Simulation summary

[MACE-MPA-0 (machine-learned potential)] tetragonal RuCoCuAl (space group P4mm) (remark: without LO-TO splitting): highest Γ-point phonon frequency = 292 cm-1
[DFT (PBEsol)] tetragonal CoIr5Si3 (space group I-4m2): lowest zone-centre optic mode frequency (negative when imaginary) = 66.29 cm-1
[r2SCAN meta-GGA] monoclinic iron orthoniobate (space group P2/c), +2% (001) biaxial strain (remark: doubtful: two programs disagree under PBEsol): effective mass of electrons = 3.42 mₑ
[r2SCANh] triclinic V2WO8 (space group P1), Cm atomic arrangement with 50% mixed pairs: computed VBM–CBM gap = 1.62 eV
[HSE06 hybrid DFT] orthorhombic SnSi5 (space group Fmm2): computed minimum vertical band gap = 0.691 eV
[r2SCAN meta-GGA] tetragonal K2CdSiSe4 (space group I-42m): direction-averaged hole mass mh (harmonic mean) = 1.278 mₑ
[HSE06 hybrid DFT] trigonal Sn6Ge5Pb (space group P3m1): N(E) within ~0.4 eV of EF = 0.115 states/eV per atom
[r2SCAN+D3(BJ)] rhombohedral vanadium diselenide (VSe2) (space group R3m), P = 0.5 GPa: net spin moment = 0.33 μ_B/atom
[HSE06 hybrid DFT] Cu2ZnSiS4 (space group Pmn21): computed minimum vertical band gap = 2.706 eV, optical transition energy (median) = 7.393 eV; vs experiment: smallest direct gap 3.32 eV (wurtz-stannite, 300 K)
[HSE06 hybrid DFT] cubic calcium metasilicate perovskite (space group Pm-3m), uniaxial strain ε = -4.5% along [001]: computed VBM–CBM gap = 6.10 eV
[HSE06 hybrid DFT] cubic zirconium dodecaboride (ZrB12) (space group Fm-3m) (remark: without LO-TO splitting): highest Γ-point phonon frequency = 1126 cm-1; vs experiment: highest zone-centre phonon 1090 cm⁻¹ (single crystal, polarised Raman scattering)
[r2SCAN+SOC] hexagonal Ti6Sn2As (space group P-62m): computed VBM–CBM gap = 0.00 eV
[r2SCANh] orthorhombic zinc silicon phosphide (ZnSiP2) (space group Pna21): computed VBM–CBM gap = 2.31 eV; vs experiment: ZnSiP2 (chalcopyrite, I-42d): band gap 2.17 eV
[SCAN] cubic IrRhZnAl (space group F-43m) (remark: doubtful): N(E) within ~0.4 eV of EF = 0.271 states/eV per atom
[r2SCAN meta-GGA] tetragonal MoMn3Pd12 (space group P4/mmm): N(E) within ~0.4 eV of EF = 0.689 states/eV per atom, spin polarisation in the vicinity of the Fermi level = 0.02 %, largest atomic spin magnetic moment = 4.144 μB
[HSE06 hybrid DFT] cubic TlHgF3 (space group Pm-3m) (remark: doubtful: two programs disagree under PBEsol): computed VBM–CBM gap = 3.21 eV
[r2SCAN+rVV10] trigonal BaAg2C2O6 (space group P-3), in the PbAg2C2O6 lattice: effective mass of electrons = 0.68 mₑ
[PBEsol+SOC] orthorhombic CoPd (space group Pmma), +3% biaxial strain in (001), no Poisson relaxation: net spin moment = 1.13 μ_B/atom; vs experiment: unstrained CoPd (phase not stated): saturation moment per atom 1.16 μB
[DFT (PBEsol)] rhombohedral potassium hexafluorophosphate (KPF6) (space group R-3), under +3.6% shear between [0001] and [11-20]: effective mass of electrons = 0.62 mₑ
[DFT-LDA] cubic VRuFeIn (space group F-43m): computed VBM–CBM gap = 0.00 eV
[rMS-RPBEl] Sc3AlGaN5 (space group Imm2): cell volume per atom = 10.8 Å³ per atom
[SCAN] Ba3CaRu2O9 (space group P-3m1): N(E) within ~0.4 eV of EF = 0.606 states/eV per atom
[MACE-MPA-0 (machine-learned potential)] monoclinic Nb8Ni3Pd (space group C2/m): lowest zone-centre optic mode frequency (negative when imaginary) = 75.79 cm-1
[DFT (PBEsol)] Pu2InGa (space group P4/mmm): net spin moment = 0.00 μ_B/atom
[SOGGA11] tetragonal ordered Mg0.5Cd1.5TaPd9 (space group I4mm): N(E) within ~0.4 eV of EF = 0.712 states/eV per atom
[TASK] tetragonal AlB4N5 (space group I-4m2), -1% (100) biaxial strain: direction-averaged hole mass mh (harmonic mean) = 0.934 mₑ
[GW (G0W0 from r2SCAN)] rhombohedral ordered PbSe0.75Te0.25 (space group R3m): computed VBM–CBM gap = 1.15 eV
[DFT (PBEsol)] rhombohedral Ru2RhNi2Ga5 (space group R-3m), uniaxial strain ε = +0.5% along [0001]: cell volume per atom = 12.9 Å³ per atom
[SOGGA] monoclinic Hf3Ta4N7 (space group C2/m): N(E) within ~0.4 eV of EF = 0.298 states/eV per atom
[DFT (PBEsol)] cubic BaPbGe2O6 (space group Fm-3m): E_form = -1.82 eV per atom
[PET-MAD-S 1.6 (machine-learned potential)] Rb2TeAt6 (space group I4/m) (remark: without LO-TO splitting): highest Γ-point phonon frequency = 133 cm-1
[PET-OMat-S (machine-learned potential)] cubic Mn4Co8ZnIn3 (space group Pm-3m), -0.5% (110) biaxial strain: cell volume per atom = 12.7 Å³ per atom